DFT results

crystal	space group	system	method	remark	result	experimental value
TiMnSc₂O₆	No. 146	titanium-site bismuth (Bi_{Ti}), 1 of 4 replaced	HSEsol	-	computed largest eigenvalue gap in the neighborhood of the Fermi level 1.946 eV; computed energy separation between the highest filled and lowest empty states 1.427 eV; total spin magnetic moment of the cell 19 Bohr magnetons; largest atomic spin magnetic moment 4.273 Bohr magnetons	-
ordered Cd₀.₈₇₅Zn₀.₁₂₅S	No. 44	-	MGGAC	-	computed largest eigenvalue gap in the neighborhood of the Fermi level 1.438 eV; computed energy separation between the highest filled and lowest empty states 1.438 eV	-
Cr₂ScRbO₈	No. 12	-	DD-RSH-CAM	-	computed largest eigenvalue gap in the neighborhood of the Fermi level 5.828 eV; computed energy separation between the highest filled and lowest empty states 5.828 eV	-
Ag2PbSnCl6	R3	-	DFT-PBEsol	-	computed largest eigenvalue gap in the neighborhood of the Fermi level 2.631 eV; computed energy separation between the highest filled and lowest empty states 2.631 eV	-
RbSb	P212121	Sn substituting for Sb (7-fold site), 1 in 16	SCAN0	-	computed largest eigenvalue gap in the neighborhood of the Fermi level 1.435 eV; computed energy separation between the highest filled and lowest empty states 1.435 eV; total spin magnetic moment of the cell 1 Bohr magnetons; largest atomic spin magnetic moment 0.246 Bohr magnetons	undoped RbSb (P212121): band gap = 0.88 eV
Zn2Mo3O8	P63mc	-	DFT-HSE06	doubtful: a label or description may not fit the structure that was computed	computed largest eigenvalue gap in the neighborhood of the Fermi level 1.730 eV; computed energy separation between the highest filled and lowest empty states 1.730 eV	band gap = 1.75 eV (polar hexagonal A2Mo3O8 (kamiokite type), single crystal, optical transmittance)
CN	Pnnm	As substituting for C, 1 in 16	DFT-HSE06	doubtful	computed largest eigenvalue gap in the neighborhood of the Fermi level 1.698 eV	-
ZnHg₄Cd₂Te₇	No. 8	-	DFT-HSE06	-	computed largest eigenvalue gap in the neighborhood of the Fermi level 0.406 eV; computed energy separation between the highest filled and lowest empty states 0.406 eV	-
Zn₂Cd₃MgO₆	No. 8	neutral vacancy on the oxygen sublattice (V_{O}) (site 6 of 6), 24-atom host supercell	DFT-PBEsol	-	computed largest eigenvalue gap in the neighborhood of the Fermi level 0.742 eV; computed energy separation between the highest filled and lowest empty states 0.742 eV	-
Ga₃In₃Sc₂N₈	No. 8	neutral indium antisite on the gallium site (In_{Ga}) (site 2 of 3), 32-atom host supercell	DFT-PBEsol	-	computed largest eigenvalue gap in the neighborhood of the Fermi level 1.115 eV; computed energy separation between the highest filled and lowest empty states 1.115 eV	-
Ge2As2Te5	P-3m1	-	r²SCAN50	-	computed largest eigenvalue gap in the neighborhood of the Fermi level 1.875 eV; computed energy separation between the highest filled and lowest empty states 1.875 eV	-
WMo3S4Se4	Pmm2	Bi substituting for Se (next to 3 Mo), 1 in 8	DFT-HSE06	-	computed largest eigenvalue gap in the neighborhood of the Fermi level 0.774 eV; computed energy separation between the highest filled and lowest empty states 0.000 eV; total spin magnetic moment of the cell 1 Bohr magnetons; largest atomic spin magnetic moment 0.211 Bohr magnetons	-
SnSiGe2	Pmc21	Nb substituting for Sn (site 2 of 2), 1 in 8	r²SCANh	-	computed largest eigenvalue gap in the neighborhood of the Fermi level 0.255 eV; computed energy separation between the highest filled and lowest empty states 0.255 eV; total spin magnetic moment of the cell 1 Bohr magnetons; largest atomic spin magnetic moment 0.858 Bohr magnetons	-
ZnCd₃S₂Se₂	No. 35	-	DFT-HSE06	-	computed largest eigenvalue gap in the neighborhood of the Fermi level 1.884 eV; computed energy separation between the highest filled and lowest empty states 1.884 eV	-
Rb3Na2AuSb2	R-3m	-	DFT-HSE06	-	computed largest eigenvalue gap in the neighborhood of the Fermi level 1.379 eV; computed energy separation between the highest filled and lowest empty states 1.379 eV	-
1T-titanium disulfide	-	sulfur-site selenium (Se_{S}), 1 of 18 replaced	HISS	-	computed largest eigenvalue gap in the neighborhood of the Fermi level 0.893 eV; computed energy separation between the highest filled and lowest empty states 0.893 eV	undoped TiS2 (C6, P-3m1): optical gap = 0.7 eV (298 K, Ti1+xS2, x near 0)
tetragonal platinum(II) sulfide	-	platinum-site molybdenum (Mo_{Pt}), doped with 5% molybdenum	DFT-HSE06	doubtful: the cells may differ in a second way, such as a distortion that only some of them made, so their differences needn't come from the stated change	computed largest eigenvalue gap in the neighborhood of the Fermi level 0.531 eV; computed energy separation between the highest filled and lowest empty states 0.531 eV; total spin magnetic moment of the cell 0.000 Bohr magnetons; largest atomic spin magnetic moment 0.005 Bohr magnetons	undoped PtS (tetragonal, B17, P42/mmc): optical gap = 0.8 eV (polycrystal)
Al6NAsSb4	C2	-	DFT-HSE06	-	computed largest eigenvalue gap in the neighborhood of the Fermi level 0.347 eV; computed energy separation between the highest filled and lowest empty states 0.347 eV	-
potassium hexachlorocadmate	No. 167	-	DFT-HSE06	-	computed largest eigenvalue gap in the neighborhood of the Fermi level 5.487 eV; computed energy separation between the highest filled and lowest empty states 5.487 eV	-
ordered In₀.₅Ga₀.₅As	No. 121	neutral vacancy on the gallium sublattice (V_{Ga}) (site 2 of 2), 32-atom host supercell	DFT-HSE06	-	computed largest eigenvalue gap in the neighborhood of the Fermi level 0.526 eV; computed energy separation between the highest filled and lowest empty states 0.000 eV	In0.5Ga0.5As (alloy, F-43m): band gap = 0.72 eV (polycrystal, 300 K, direct, n = 5e16 to 2.5e18 cm-3, photoconductivity)
wolframite indium tantalate	-	indium-site thallium (Tl_{In}), doped with 12.5% thallium	HISS	-	computed largest eigenvalue gap in the neighborhood of the Fermi level 5.737 eV; computed energy separation between the highest filled and lowest empty states 5.737 eV	-
HgNaCsTe₂	No. 119	-	MS1	-	computed largest eigenvalue gap in the neighborhood of the Fermi level 0.637 eV; computed energy separation between the highest filled and lowest empty states 0.637 eV	-
wolframite-type scandium niobate	-	-	r²SCAN+D3(BJ)	-	computed largest eigenvalue gap in the neighborhood of the Fermi level 4.006 eV; computed energy separation between the highest filled and lowest empty states 4.006 eV	band gap = 4.8 eV (monoclinic wolframite-type, powder, UV-vis diffuse reflectance)
CsTe4	P21/c	Sb substituting for Te (site 3 of 4), 1 in 32	DFT (LDA)	-	computed largest eigenvalue gap in the neighborhood of the Fermi level 0.314 eV; computed energy separation between the highest filled and lowest empty states 0.000 eV	-
GdVO4	I41/amd	C substituting for O, 1 in 24	DFT-HSE06	-	computed largest eigenvalue gap in the neighborhood of the Fermi level 2.690 eV; computed energy separation between the highest filled and lowest empty states 2.690 eV; total spin magnetic moment of the cell 44 Bohr magnetons; largest atomic spin magnetic moment 6.976 Bohr magnetons	-
CdPb₂O₂I₂	-	oxygen-site nitrogen (N_{O}) in a sheet, 1 of 10 replaced	DFT-HSE06	-	computed largest eigenvalue gap in the neighborhood of the Fermi level 1.963 eV; computed energy separation between the highest filled and lowest empty states 1.342 eV; total spin magnetic moment of the cell 1 Bohr magnetons; largest atomic spin magnetic moment 0.465 Bohr magnetons	-
TiK₂S₃	No. 15	titanium-site hafnium (Hf_{Ti}), 1 of 4 replaced	DFT-HSE06	-	computed largest eigenvalue gap in the neighborhood of the Fermi level 2.321 eV; computed energy separation between the highest filled and lowest empty states 2.321 eV	-
AgZn3InS5	P1	Cl substituting for S (site 5 of 10), 1 in 20	r²SCAN+D3(BJ)-ATM	-	computed largest eigenvalue gap in the neighborhood of the Fermi level 0.990 eV; computed energy separation between the highest filled and lowest empty states 0.254 eV	-
zircon-type ZrSiO₄	-	-	DD-RSH-CAM	-	computed largest eigenvalue gap in the neighborhood of the Fermi level 8.182 eV; computed energy separation between the highest filled and lowest empty states 8.182 eV	band gap = 6.5 eV (body-centred tetragonal, approximate)
Cs3Bi2Br9	P-3m1	-	B3PW91	-	computed largest eigenvalue gap in the neighborhood of the Fermi level 3.611 eV; computed energy separation between the highest filled and lowest empty states 3.611 eV	band gap = 2.54 eV (undoped)
lanthanum arsenate	No. 88	-	r²SCANh	-	computed largest eigenvalue gap in the neighborhood of the Fermi level 5.984 eV; computed energy separation between the highest filled and lowest empty states 5.984 eV	-
Ga₇P₄As₃	No. 8	-	DFT-HSE06	-	computed largest eigenvalue gap in the neighborhood of the Fermi level 2.005 eV; computed energy separation between the highest filled and lowest empty states 2.005 eV	-